ordered Cd0.8Hg0.2S0.8Te0.2 in Cm, monoclinic by SevenNet-0+D3(BJ) (machine-learned potential) → B0 54 GPa
RuCo3Ag in R3m, rhombohedral, pressure: 8 GPa by DFT (PBEsol) → electronic density of states near the Fermi level (within about 0.2 eV) 1.137 states/eV per atom, spin polarization near the Fermi level -33.58 %, maximum spin magnetic moment on a single atom 1.659 μB
Sn5ZnSe3Te3 in P3m1 by r2SCAN meta-GGA → volume 36 Å³ per atom
Ca3Sc2O6 in I4/mmm by mBEEF → calculated bandgap energy 3.6 eV
MgHg5S2Te4 in P3m1, trigonal, (0001) biaxial strain, ε = +1.2% by DFT (PBEsol) → calculated bandgap energy 0.0 eV
Hf2LiNi3Al2 in P3m1 by r2SCAN meta-GGA → volume 15 Å³ per atom
ordered Mg0.5Hg0.5S0.75Te0.25 in R3m, rhombohedral by vdW-DF (remark: doubtful: it includes the strain energy of another functional's geometry) → E_form -0.8 eV/atom
Na3MoO4 in I-42m, tetragonal by DFT (PBEsol) → volume 15 Å³ per atom
HfRuCl6 in P-31m by TASK → calculated bandgap energy 2.1 eV
GaAlBAs3 in Cm, on the lattice of GaAlBP3 by r2SCAN meta-GGA → calculated bandgap energy 0.8 eV
In2CaF4 in I4/mmm, tetragonal by M05-2X → absorption edge at α = 10 μm⁻¹ 4.905 eV, reflectivity R(λ = 589 nm) 12.20 %, RI at 589 nm 2.074, 589 nm extinction coefficient 0.000, RI at 193 nm 1.589, 193 nm extinction coefficient 1.115
L10 iron palladium in P4/mmm, tetragonal, 120° spiral spin structure by DFT-LDA → electronic density of states near the Fermi level (within about 0.4 eV) 1.545 states/eV per atom, maximum spin magnetic moment on a single atom 2.530 μB, total energy with respect to the ferromagnetically initialised state 183.8 meV per Fe atom [measured: FePd (P4/mmm): ordered moment = 3.01 μB (for Fe, extrapolated from room temperature to 0 K, by neutron diffraction)]